Calculated properties

Crystal & Space group & Theory & Remark & top zone-centre optical mode [cm^-1] & experimental value \\
\hline
ZrPdRa₂O₆ & No. 166 & DFT (r2SCAN) & without LO-TO splitting & 728 & - \\
Ba₃I₅Cl & No. 38 & r2SCAN+rVV10 & without LO-TO splitting & 161 & - \\
SrTeO3 & R3c & DFT (r2SCAN) & without LO-TO splitting & 731 & - \\
MgGeO₃ & No. 33 & DFT (r2SCAN) & without LO-TO splitting & 770 & MgGeO3 (R-3): highest zone-centre phonon 719 cm⁻¹ (powder, 293 K, Raman spectroscopy) \\